First-principles data

[DD-RSH-CAM] Sc₂CaO₄ in Pnma, #62: calculated energy gap = 6.65 eV
[evGW0] AlScO₃ perovskite: calculated energy gap = 8.20 eV
[DD-r2SCANH with spin-orbit coupling] CuN₃ in I4₁/amd, #141: calculated energy gap = 2.11 eV; vs lab value: CuN3 (I41/a): band gap = 4.17 eV
[r2SCAN] M-Ta₃LiO₈: calculated energy gap = 3.90 eV
[r2SCAN+rVV10] CuLaSb₂ in P4/nmm, #129: calculated energy gap = 0.00 eV; vs lab value: band gap = 0 eV (a metal, no gap)
[r2SCAN] In₂ZnGeN₄ in I-42m, #121: calculated energy gap = 0.77 eV
[HSE06] PdSr₂O₃ in Immm, #71: calculated energy gap = 2.04 eV
[HSE06] SrAs₂P in C2/m, #12: calculated energy gap = 0.14 eV
[HSE06] HfK₂O₃ in P6₃/mcm, #193: calculated energy gap = 5.79 eV
[r2SCAN] In₃Co in P4₂/mnm, #136: calculated energy gap = 0.00 eV
[HSE06] Ca₄N₂S in Pnma, #62: calculated energy gap = 3.01 eV
[r2SCAN] AgBC₄N₄ in P-43m, #215: calculated energy gap = 4.62 eV
[r2SCAN] Pd₂Ir in Cmcm, #63: calculated energy gap = 0.00 eV
[HSE06] ordered ZnSe₀.₇₅S₀.₂₅ in R3m, #160: calculated energy gap = 2.48 eV
[r2SCAN+rVV10] Ir₂CsSb₂ in I4/mmm, #139: calculated energy gap = 0.00 eV
[r2SCAN] Hf₃Sc₂N₄ in P-3m1, #164: calculated energy gap = 0.00 eV
[r2SCAN] PbRe2O6 in R-3m, no spin: calculated energy gap = 0.00 eV
[HSE06] GaAl2N3 in Cm: calculated energy gap = 4.72 eV; vs lab value: GaAl2N3 (alloy, P63mc): band gap = 4.87 eV (film, optical transmittance and reflectance)
[HSE06] NbY₃O₇ in C222₁, #20: calculated energy gap = 4.41 eV
[evGW0] MgBa₂AsP in Cmc2₁, #36: calculated energy gap = 1.97 eV
[r2SCAN] PtPd₂Li in Cmmm, #65: calculated energy gap = 0.00 eV
[GW (G0W0 from r2SCAN)] Ca₆N₃ClF₂ in P-3m1, #164: calculated energy gap = 3.65 eV
[DD-RSH-CAM] Al₃Na₇O₈ in P-1, #2: calculated energy gap = 7.13 eV
[DD-r2SCANH with spin-orbit coupling] NaCl-type BaO: calculated energy gap = 4.29 eV; vs lab value: band gap = 4.0 eV (rocksalt)